PBEsol run on Pd1 S1 Se1 (P21/c), (001) face, 5.8 Å film finished: calculated Eg^dir = 0.777 eV [experiment: bulk Pd1 S1 Se1 (alloy, Pbca): band gap = 0.65 eV]
HSE06@PBE run on Cl3 K2 Na1 (P-3m1), (11-20) face, 8.6 Å film finished: calculated Eg^dir = 5.634 eV